DFT results

We ran hybrid DFT (HSE06) on triclinic Ti3Zr12AuPb16O48 [P1, no. 1] and found that its theoretical VBM–CBM gap is 1.9 eV.

When NaC6H3O5N2·H2O [C2] is calculated with r2SCAN+rVV10, the theoretical VBM–CBM gap is 1.8 eV.

We ran hybrid DFT (HSE06) on tetragonal MnHg7Cu8Ag8Ge8S32 [I-4, no. 82] and found that its theoretical VBM–CBM gap is 1.1 eV.

We ran DFT (r2SCAN) on orthorhombic Zn3Mg2SeS4 [Imm2, no. 44] and found that its theoretical VBM–CBM gap is 2.7 eV.

When NiSi [Pmmn] is calculated with DFT (r2SCAN), the theoretical VBM–CBM gap is 0.0 eV. In experiments on NiSi (Pnma), the band gap is 0 eV (a metal, no gap).

When orthorhombic InCaI3 [Cmcm, no. 63] is calculated with hybrid DFT (HSE06), the theoretical VBM–CBM gap is 3.6 eV.

When Ti16ReC8As7 [P-6m2] is calculated with DFT (r2SCAN), the theoretical VBM–CBM gap is 0.0 eV.

When orthorhombic InMgBr3 [Pnma, no. 62] is calculated with hybrid DFT (HSE06), the theoretical VBM–CBM gap is 2.5 eV.

When BeCdSn2As4 [I-4] is calculated with r2SCAN+rVV10, the theoretical VBM–CBM gap is 0.5 eV.

When monoclinic SbS2 [C2/m, no. 12] is calculated with an optimally tuned hybrid with spin-orbit coupling, the theoretical VBM–CBM gap is 1.7 eV.

When orthorhombic Ti2Ba3O7 [Fmm2, no. 42] is calculated with hybrid DFT (HSE06), the theoretical VBM–CBM gap is 4.0 eV.

When rhombohedral Co15Mn2Tm2 [R-3m, no. 166] is calculated with DFT (r2SCAN) (remark: 4f levels left out), the theoretical VBM–CBM gap is 0.0 eV.